## trigonal RbAgPtF<sub>6</sub> (P312, No. 149)
r2SCAN results
cell volume per atom: 19 A^3/atom

## trigonal CdBiAs (P3m1, No. 156)
r²SCAN+SOC results
cell volume per atom: 27 A^3/atom

## BaNi4O8 (R-3m)
r2SCAN results
cell volume per atom: 14 A^3/atom

## zinc blende AlN, -2% uniaxial deformation along [110]
TM results
cell volume per atom: 10 A^3/atom
observed: unstrained AlN (P63mc): volume = 10.43 Å³/atom (diffraction)

## tetragonal Sc<sub>2</sub>RuMg<sub>2</sub> (I4/mmm, No. 139)
r²SCAN+SOC results
cell volume per atom: 21 A^3/atom

## orthorhombic Ga<sub>2</sub>AlBP<sub>4</sub> (Amm2, No. 38), -3% uniaxial deformation along [010]
MACE-MPA-0 (machine-learned potential) results
cell volume per atom: 18 A^3/atom

## cubic Cu<sub>3</sub>PSe<sub>4</sub> (P-43m, No. 215), (001) plane strained biaxially by -0.5%
r2SCAN results
cell volume per atom: 20 A^3/atom
observed: unstrained Cu3PSe4 (Pmn21): volume = 20.39 Å³/atom (diffraction)

## monoclinic KRbMg<sub>3</sub>GeP<sub>4</sub> (P2, No. 3), -1.2% uniaxial deformation along [001]
r2SCAN results
cell volume per atom: 25 A^3/atom

## orthorhombic In<sub>3</sub>BAs<sub>4</sub> (Pmm2, No. 25)
HSE06 results
cell volume per atom: 24 A^3/atom

## tetragonal MgIn<sub>2</sub>SnAs<sub>4</sub> (I-42m, No. 121), (001) plane strained biaxially by +1.5%
LDA results
cell volume per atom: 27 A^3/atom

## orthorhombic Na<sub>4</sub>Ag<sub>2</sub>BrCl<sub>5</sub> (Cmmm, No. 65)
mBEEF results
cell volume per atom: 23 A^3/atom

## cubic TaV<sub>3</sub> (Fm-3m, No. 225)
PET-MAD-S 1.6 (machine-learned potential) results
cell volume per atom: 15 A^3/atom

## trigonal HfSn<sub>3</sub>SSe<sub>7</sub> (P3m1, No. 156), (0001) plane strained biaxially by -1.2%
HSE06+D3(BJ) results
cell volume per atom: 24 A^3/atom

## monoclinic SnZn<sub>3</sub>Se<sub>2</sub>STe (Cm, No. 8)
PBEsol results
cell volume per atom: 25 A^3/atom

## rhombohedral MgCdTe<sub>2</sub> (R3m, No. 160), -2% uniaxial deformation along [0001]
HSE06 results
cell volume per atom: 34 A^3/atom

## Mg2BN2Br (C2/c), at 2 GPa
LAK results
cell volume per atom: 15 A^3/atom

## Pd3In (Pm-3m)
r²SCAN+SOC results
cell volume per atom: 16 A^3/atom

## trigonal SrHfAs<sub>2</sub>O<sub>8</sub> (P-3m1, No. 164)
r²SCAN+D3(BJ) results
cell volume per atom: 15 A^3/atom

## Li2Ba2SbBi (P-6m2)
r²SCAN+D4 results
cell volume per atom: 33 A^3/atom

## rhombohedral Ag<sub>8</sub>SF<sub>6</sub> (R-3, No. 148), (10-10) plane strained biaxially by +1.5%
SG4 results
cell volume per atom: 16 A^3/atom

## rhombohedral Pb<sub>4</sub>SnSe<sub>5</sub> (R-3m, No. 166)
PET-OMAD-S (machine-learned potential) results
cell volume per atom: 28 A^3/atom

## monoclinic InAl<sub>3</sub>Sb<sub>2</sub>As<sub>2</sub> (Cm, No. 8)
SCAN+rVV10 results
cell volume per atom: 27 A^3/atom

## orthorhombic Na<sub>3</sub>BiSe<sub>4</sub> (Cmmm, No. 65)
HSE06 results
cell volume per atom: 26 A^3/atom

## BaSr5Si2O10 (Fmm2), -1.2% biaxial strain in the (001) plane
rigid-ion Morse (force field) results
cell volume per atom: 15 A^3/atom

## cubic Cs<sub>3</sub>RbAu<sub>4</sub> (Pm-3m, No. 221)
PBEsol+D3 results
cell volume per atom: 38 A^3/atom

## hexagonal Mg<sub>4</sub>SnC<sub>2</sub>Sb (P-6m2, No. 187)
HSE12s results
cell volume per atom: 18 A^3/atom

## monoclinic BiSbSe<sub>3</sub> (P2<sub>1</sub>/m, No. 11)
r2SCAN results
cell volume per atom: 31 A^3/atom

## tetragonal SrS<sub>3</sub> (P-42<sub>1</sub>m, No. 113)
r2SCAN results
cell volume per atom: 23 A^3/atom

## rhombohedral Pb<sub>2</sub>S<sub>3</sub> (R-3m, No. 166)
r²SCAN+rVV10 results
cell volume per atom: 24 A^3/atom

## orthorhombic TaWMo<sub>2</sub> (Cmmm, No. 65)
PBEsol results
cell volume per atom: 16 A^3/atom

## tetragonal Al<sub>2</sub>TeSe<sub>4</sub> (I4/m, No. 87), (001) plane strained biaxially by -1%
PBEsol results
cell volume per atom: 25 A^3/atom

## cubic TiFeNiAl (F-43m, No. 216)
EAM (force field) results
cell volume per atom: 14 A^3/atom